Simulation summary

PBE+D3(BJ) predicts that a 3C-SiC(1 1 0) slab (F-43m, No. 216) (4.6 Å thick hydrogen-passivated film) (remark: doubtful: it includes the strain energy of another functional's geometry) has a surface energy γ relative to the bulk crystal and gas-phase H2 of 0.200 J/m^2.

r²SCAN+rVV10 predicts that SnPtS2Se2 (C2/m) (remark: doubtful) has a mean density of states in a window of roughly ±0.2 eV centred on EF of 0.037 states/eV per atom.

vdW-DF-cx gives WMoSe4 (P-6m2, No. 187) a calculated maximum bandgap in the neighbourhood of the Fermi energy of 0.943 eV and a calculated highest occupied to lowest unoccupied eigenvalue gap of 0.943 eV. When Mo0.5W0.5Se2 (monolayer, P63/mmc) is measured, the optical gap is 1.65 eV (monolayer, 12 K, photoluminescence).

HSE06 gives Ti substituting for Al (next to 4 P) in Al2PAs (P-4m2) (1 in 16) a calculated highest occupied to lowest unoccupied eigenvalue gap of 1.622 eV, a net spin magnetization integrated over the cell of 1 μB and a largest local magnetic moment (spin contribution) of 0.851 μB.

PBEsol+D3(BJ) gives a neutral Se interstitial in In3GaTeSe3 (P3m1) (32-atom cell, from the pure elements) (remark: doubtful: it includes the strain energy of another functional's geometry) an E_form of 1.24 eV.

PBEsol gives substitutional Zn on the Ga site (site 2 of 4) in Ca3Ga8 (Immm, No. 71) (12.5% Zn-doped) (remark: doubtful: it relaxed to a cell whose proportions differ from the given one's by over 8%) a mean density of states in a window of roughly ±0.4 eV centred on EF of 0.333 states/eV per atom.

PBE gives a neutral N vacancy (site 1 of 8) in SiGe5N8 (Pm) (28-atom cell, from the pure elements) (remark: doubtful) an E_form of 2.24 eV.

PBE predicts that cubic BaF2 (Fm-3m, No. 225) has a unit-cell parameter a of 6.272 angstrom, a D_calc of 4.720 g cm⁻³, a mean distance to the closest neighbouring atom of 2.716 angstrom and a shortest interatomic contact of 2.716 angstrom. Experimentally, it has a = 6.184 Å (single crystal) and a density of 4.89 g/cm³ (printed as specific gravity).

PBE gives NiRuSi4 (P4/mmm, No. 123) (remark: doubtful) a mean density of states in a window of roughly ±0.4 eV centred on EF of 0.363 states/eV per atom.

PBE gives neutral Si on the Ge site (site 3 of 5) in SiGe (Cm, No. 8) (30-site supercell) a mean radial displacement of the defect's first coordination shell (positive outward) of -0.044 angstrom and a maximum host-atom displacement Δr_max of 0.047 angstrom.

PBE gives a CdO(0 0 1) slab (Fm-3m, No. 225) (4.8 Å thick film) a surface energy per unit area of 0.54 J/m^2. Experiment gives CdO (Fm-3m) a mean surface energy of 0.5 J/m² (rough surface enthalpy from heat of dissolution of powder, heat of solution calorimetry).

HSE06@PBE predicts that the (100) surface of CsO3Cl (Pmn21) (16.4 Å film) has a VBM depth below vacuum of 7.37 eV.

rev-vdW-DF2 predicts that an isolated sheet of MoO3-II (P21/m, No. 11) (2 ML) has an energy of cleavage of 0.28 J/m^2.

PBE gives NbMoN2 (P-6m2) a mean density of states in a window of roughly ±0.2 eV centred on EF of 0.450 states/eV per atom and an average electron speed at the Fermi level of 3.976 10⁵ m/s.

PBE gives a CuSnP2(1 1 0) slab (I-42d, No. 122) (3.9 Å thick film) a mean density of states in a window of roughly ±0.2 eV centred on EF of 0.616 states/eV per atom.

PET-OMat-S (machine-learned potential) predicts that neutral P on the Al site (4-fold site) in Al2NP (R3m, No. 160) (relative to the pure elements, supercell of 28 atoms) has an E_form of 1.58 eV.

PBE predicts that cubic BAs (F-43m) has a unit-cell parameter a of 4.813 angstrom, a D_calc of 5.107 g cm⁻³, a mean distance to the closest neighbouring atom of 2.084 angstrom and a shortest interatomic contact of 2.084 angstrom. As measured, it has a = 4.777 Å and a density of 5.22 g/cm³ (zincblende, 300 K).

PBEsol predicts that In3AlGaAs5 (Cm) has a polycrystalline longitudinal sound velocity of 4.432 km s⁻¹, a speed of sound (shear waves, polycrystal) of 2.452 km s⁻¹ and a Debye temperature from elastic wave velocities of 275.0 K.

PBE gives a CoNiF4(0 1 0) slab (Cmmm, No. 65) (10.0 Å thick film) an EA of 5.93 eV.

r²SCAN gives a sheet of HfTaSe4 (under -3% of biaxial strain in its plane) a mean density of states in a window of roughly ±0.4 eV centred on EF of 0.330 states/eV per atom.

LDA predicts that CoAl5 (P2/m) has a mean density of states in a window of roughly ±0.4 eV centred on EF of 0.415 states/eV per atom.

PBEsol gives a CoPtCu(11-20) slab (P3m1, No. 156) (5.3 Å thick film) a magnetic moment of 0.71 μ_B/atom.

PBEsol gives a FeCrSi2(0 0 1) slab (P21, No. 4) (9.0 Å thick film) a magnetic moment of 0.52 μ_B/atom.

MACE-MPA-0+D3(BJ) (machine-learned potential) gives BaSr2ZrTi2O9 (P-3m1, No. 164) an elastic stiffness coefficient c44 of 102.6 GPa, a highest phonon frequency at q = 0 for the cell used in the calculation of 818.2 1/cm, a Hill-averaged Poisson ratio of 0.255, a polycrystalline longitudinal sound velocity of 7.441 km s⁻¹, a speed of sound (shear waves, polycrystal) of 4.268 km s⁻¹ and a Debye temperature from elastic wave velocities of 599.2 K.

r²SCAN gives TiSiGe (P2/c, No. 13) a mean density of states in a window of roughly ±0.4 eV centred on EF of 0.330 states/eV per atom.

LDA+SOC predicts that an isolated sheet of TaWTeS3 has a calculated energy gap of 0.00 eV.

PBEsol gives Ga3AsSb2 (P3m1, No. 156) (remark: doubtful) a mean density of states in a window of roughly ±0.4 eV centred on EF of 0.059 states/eV per atom.

r²SCAN gives a pyrite PdSe2(0 1 0) slab (6.3 Å thick film) (remark: doubtful: so small a gap may close between the k-points) a calculated energy gap of 0.05 eV. In the lab, bulk PdSe2 (layered pentagonal, Pbca) shows a band gap of 0.5 eV (optical transmission and reflection).

PBE gives substitutional Br on the Se site in a sheet of GaSe (1 out of 18) a unit-cell parameter a of 3.852 angstrom, a height difference Δz between the highest and lowest atoms of 4.827 angstrom, an average distance from the dopant site to its 3 nearest neighbors of 2.689 angstrom and a change in the in-plane area per atom of 1.843 %.

PBE+D3(BJ) gives an isolated sheet of AlIn3Sb2Bi2 (Fmm2, No. 42) (2 ML) an energy of cleavage of 0.75 J/m^2.

PBE predicts that SnSi7Ge8 (F-43m, No. 216) has an effective mass of electrons of 0.18 m_e.

PBE gives Ag3Pd (Pm-3m, No. 221) a mean density of states in a window of roughly ±0.4 eV centred on EF of 0.273 states/eV per atom, a highest phonon frequency at q = 0 for the cell used in the calculation of 171.0 1/cm and a mixing energy relative to Ag and Pd in the Fm-3m structure of -53.07 meV/atom.